Computed values

We ran SevenNet-0 (machine-learned potential) on Hf2TiN2 (space group R3m) (remark: without LO-TO splitting) and found that its highest zone-center phonon is 515 cm⁻¹.
We ran GFN1-xTB (tight binding) on BeGa2O4 (space group P2_1/m, no. 11) (+1.2% biaxial strain in the (001) plane) (remark: without LO-TO splitting) and found that its highest zone-center phonon is 672 cm⁻¹.
We ran DFT-PBE on Cd2BeS2Se (space group P3m1) (remark: without LO-TO splitting) and found that its highest zone-center phonon is 589 cm⁻¹.
When Mo2S2SeTe (space group P3m1, no. 156) (-1.5% biaxial strain in the (0001) plane) is calculated with PBE+D3(BJ) (remark: without LO-TO splitting), the highest zone-center phonon is 434 cm⁻¹.
We ran DFT-r2SCAN on CaMgFeH6 (space group F-43m, no. 216) (+1.5% biaxial strain in the (110) plane) (remark: without LO-TO splitting) and found that its highest zone-center phonon is 1827 cm⁻¹.
We ran DFT-PBE on Si2GeO6 (space group C2) (+1.6% biaxial strain in the (010) plane) (remark: without LO-TO splitting) and found that its highest zone-center phonon is 1090 cm⁻¹.
We ran DFT-PBE on BaSbCl (space group Cc) (+0.5% uniaxial strain along [010]) (remark: without LO-TO splitting) and found that its highest zone-center phonon is 116 cm⁻¹.
When IrO2 (space group P42/mnm) (+0.5% biaxial strain in the (110) plane) is calculated with MACE-MPA-0 (machine-learned potential) (remark: without LO-TO splitting), the highest zone-center phonon is 655 cm⁻¹. Experiment gives unstrained IrO2 (rutile, P42/mnm) a highest zone-centre phonon of 752 cm⁻¹ (A1g, highest of Raman-active modes only, Raman scattering).
When a sheet of In2SeS (+2% biaxial strain in its plane) is calculated with DFT-PBE (remark: without LO-TO splitting), the highest zone-center phonon is 249 cm⁻¹.
When In3PAs2 (space group Imm2, no. 44) is calculated with DFT (LDA) (remark: without LO-TO splitting), the highest zone-center phonon is 315 cm⁻¹.
When theta-aluminum oxide is calculated with PET-OMAD-S (machine-learned potential) (remark: without LO-TO splitting), the highest zone-center phonon is 812 cm⁻¹. Measurements on Al2O3 (corundum, R-3c) find a highest zone-centre phonon of 751 cm⁻¹ (ceramic, Raman backscattering).
We ran DFT-r2SCAN on CuAu-ordered Ga0.5Al0.5As (remark: without LO-TO splitting) and found that its highest zone-center phonon is 375 cm⁻¹.
We ran DFT (LDA) on Ga2BAs3 (space group Imm2) (-3% biaxial strain in the (010) plane) (remark: without LO-TO splitting) and found that its highest zone-center phonon is 628 cm⁻¹.
When ordered Zn0.5Cd0.5O (space group P4/mmm, no. 123) (+2.4% biaxial strain in the (100) plane) is calculated with DFT-PBEsol (remark: without LO-TO splitting), the highest zone-center phonon is 422 cm⁻¹.
We ran PET-OMAD-S+D3(BJ) (machine-learned potential) on In6PAs4Sb (space group Pm) (remark: without LO-TO splitting) and found that its highest zone-center phonon is 317 cm⁻¹.
We ran SevenNet-l3i5 (machine-learned potential) on a two-dimensional structure of indium monosulfide (InS) (on the lattice of InSe) (remark: without LO-TO splitting) and found that its highest zone-center phonon is 234 cm⁻¹.